Within DFT-PBE, rock salt LiI is found to have a Poisson's ratio (Voigt–Reuss–Hill average) of 0.242, a longitudinal sound velocity v_l (polycrystalline) of 2.991 km/s, a transverse elastic wave velocity in the polycrystal of 1.745 km/s and a Debye characteristic temperature from elastic data of 191.3 K. Measurements on it find a Poisson's ratio of 0.261 (rock salt, single crystal, 295 K, Hill average of single-crystal constants, ultrasonic pulse), a longitudinal speed of sound of 2.85 km/s (298 K), a transverse speed of sound of 1.609 km/s (NaCl structure, polycrystal, derived from elastic constants and density, VRH average) and a Debye temperature of 200 K (from the low-temperature heat capacity).
zinc blende SiGe (space group F-43m, no. 216) (biaxially strained by -1% in the (001) plane) was studied in DFT-PBEsol, where its Poisson's ratio (Voigt–Reuss–Hill average) equals 0.224, its longitudinal sound velocity v_l (polycrystalline) equals 6.393 km/s, its transverse elastic wave velocity in the polycrystal equals 3.810 km/s and its Debye characteristic temperature from elastic data equals 455.4 K.
Within DFT-PBEsol, rock salt MgS (space group Fm-3m, no. 225) is found to have a Poisson's ratio (Voigt–Reuss–Hill average) of 0.216, a longitudinal sound velocity v_l (polycrystalline) of 7.504 km/s, a transverse elastic wave velocity in the polycrystal of 4.518 km/s and a Debye characteristic temperature from elastic data of 574.3 K.